Calculated properties

1. NaYTe4O10 in P42/nbc, on the r2SCAN structure: r2SCAN with independent particles and HSE06's gap, where absorption reaches 1 per μm theoretical optical gap 4.54 eV
2. Rh2S3 in Pbcn, on the r2SCAN structure: HSE06 theoretical least direct gap 1.15 eV [measured: band gap = 0.8 eV (300 K, thermal activation)]
3. orthorhombic CMo2: vdW-DF3-opt2 volume 12.4 Å³ per atom
4. orthorhombic Al2Fe3Si4 in Cmcm: AM05 spin moment of Fe 0.00 μB